[GGA-PBEsol] MgAuSb (P6_3/mmc): average volume per atom = 22.5 Å^3/atom
[PET-OMAD-S (machine-learned potential)] InGaS3 (P61), +1% biaxial strain in the (0001) plane: average volume per atom = 23.7 Å^3/atom
[vdW-DF-C09] Mg4Bi2O (I4/mmm): average volume per atom = 20.5 Å^3/atom
[PET-OMat-S (machine-learned potential)] Ag7In2 (P-3m1): average volume per atom = 18.9 Å^3/atom
[LDA] Sr2SnTe3 (P-3m1): average volume per atom = 33.5 Å^3/atom
[PET-OMat-S (machine-learned potential)] α-CTa2 (P-3m1), at 2.5 GPa: average volume per atom = 13.8 Å^3/atom [expt.: CTa2 (P-3m1) at ambient pressure: volume = 13.77 Å³/atom (293 K, diffraction)]
[r²SCAN+D3(BJ)-ATM] C6H18BGaO (P2_1/c), pressure: 0.5 GPa: average volume per atom = 8.1 Å^3/atom [expt.: C6H18BGaO (P21/c) at ambient pressure: volume = 9.26 Å³/atom (190 K, diffraction)]
[r²SCAN+D3(BJ)] HfTa2Te6 (C2/m), pressure: 1 GPa: average volume per atom = 27.2 Å^3/atom
[HSE] double perovskite Ba2MgWO6 (Fm-3m): average volume per atom = 13.3 Å^3/atom [expt.: volume = 13.32 Å³/atom (diffraction)]
[PET-MAD-S 1.6 (machine-learned potential)] chalcopyrite cadmium germanium arsenide: average volume per atom = 25.3 Å^3/atom
[r²SCAN-L] C3Si (Pmma), +4.5% equibiaxial strain in (001): average volume per atom = 8.6 Å^3/atom
[MACE-MPA-0 (machine-learned potential)] Ru3GaGe2 (P6/mmm): average volume per atom = 16.9 Å^3/atom
[PET-OMAD-S (machine-learned potential)] Ta4N5 (I4/m), -3% biaxial strain in the (100) plane: average volume per atom = 10.5 Å^3/atom
[GGA-PBEsol] ErAlH6 (R-3m): average volume per atom = 8.0 Å^3/atom
[OFR2] HgSbP (R3m) (remark: doubtful: it relaxed to a cell whose proportions differ from the given one's by over 8%): average volume per atom = 28.0 Å^3/atom
[WC] Zn2InSb2 (I4/mmm), +2.4% equibiaxial strain in (110): average volume per atom = 24.1 Å^3/atom
[r²SCAN+rVV10] ZnSnSCl2 (Cmcm), -1.6% uniaxial strain along [001]: average volume per atom = 22.2 Å^3/atom
[PET-OMat-S (machine-learned potential)] cadmium tin nitride (CdSnN2) (I4_1/amd): average volume per atom = 13.4 Å^3/atom
[SevenNet-l3i5 (machine-learned potential)] Cu2CdSiSe3Te (Cm), pressure: 0.5 GPa: average volume per atom = 24.2 Å^3/atom
[GGA-PBEsol] diplatinum silicide (Pt2Si) (Fm-3m): average volume per atom = 15.2 Å^3/atom [expt.: Pt2Si (I4/mmm): volume = 15.49 Å³/atom (diffraction)]
[SevenNet-l3i5 (machine-learned potential)] Li2AgAsI6 (R-3): average volume per atom = 32.5 Å^3/atom
[HSE06+D3] C10H4N2S2 (P-1), +0.5% biaxial strain in the (010) plane: average volume per atom = 13.0 Å^3/atom [expt.: unstrained C10H4N2S2 (P-1): volume = 12.78 Å³/atom (173 K, diffraction)]
[PET-OMAD-S (machine-learned potential)] SnSi3CGe3 (P3m1): average volume per atom = 19.8 Å^3/atom
[MS0] Mg2STe (P1): average volume per atom = 27.8 Å^3/atom
[PET-OMAD-S (machine-learned potential)] LaTaN2O (Fmmm), +1.5% equibiaxial strain in (100): average volume per atom = 13.3 Å^3/atom
[GGA-PBEsol] K2PbCl4 (C2/m), -1.6% biaxial strain in the (001) plane: average volume per atom = 29.9 Å^3/atom
[GGA-PBEsol] AgLiIn2Te4 (Aem2): average volume per atom = 32.7 Å^3/atom
[BEEF-vdW] In3Ga4P3Sb4 (R3m), +2.25% uniaxial strain along [0001]: average volume per atom = 29.4 Å^3/atom
[r²SCAN+D4] BaCa4Te3Se2 (Cm), +2.4% equibiaxial strain in (010): average volume per atom = 32.7 Å^3/atom
[r²SCAN] BeMn3Te4 (P-4m2), uniaxial strain ∥ [110]: +0.75%: average volume per atom = 29.3 Å^3/atom
[GGA-PBEsol] EuCa2Sn4 (Immm): average volume per atom = 29.6 Å^3/atom
[GGA-PBEsol] HfCr2AlC2 (P6_3/mmc): average volume per atom = 11.6 Å^3/atom